- rhombohedral MgHfAs₂ [R3̄m], pH: 7: a Pourbaix diagram (r2SCAN, with tabulated energies of ions and oxides) thermodynamic driving force for aqueous decomposition at pH 7 and a potential of 0 V 1.82 eV atom⁻¹, proportion of atoms other than O and H forming aqueous or gaseous species at 0 V and pH 7 25 %, volume of O-bearing solid corrosion products normalized to the volume of material consumed (pH 7, 0 V) 0.4
- orthorhombic NaNi₃₄Zn₂₃GaGe₅ [Cmmm], pH: 7: a Pourbaix diagram (r2SCAN, with tabulated energies of ions and oxides) thermodynamic driving force for aqueous decomposition at pH 7 and a potential of 0 V 0.31 eV atom⁻¹, proportion of atoms other than O and H forming aqueous or gaseous species at 0 V and pH 7 37 %, volume of O-bearing solid corrosion products normalized to the volume of material consumed (pH 7, 0 V) 0.0
- tetragonal CaY₄Sb₄Te [I4/mmm], pH: 7: a Pourbaix diagram (r2SCAN, with tabulated energies of ions and oxides) thermodynamic driving force for aqueous decomposition at pH 7 and a potential of 0 V 1.55 eV atom⁻¹, proportion of atoms other than O and H forming aqueous or gaseous species at 0 V and pH 7 50 %, volume of O-bearing solid corrosion products normalized to the volume of material consumed (pH 7, 0 V) 0.0
- hexagonal Ni₆GeP₂ [P6̄2c], pH: 7: a Pourbaix diagram (r2SCAN, with tabulated energies of ions and oxides) thermodynamic driving force for aqueous decomposition at pH 7 and a potential of 0 V 0.26 eV atom⁻¹, proportion of atoms other than O and H forming aqueous or gaseous species at 0 V and pH 7 22 %, volume of O-bearing solid corrosion products normalized to the volume of material consumed (pH 7, 0 V) 0.0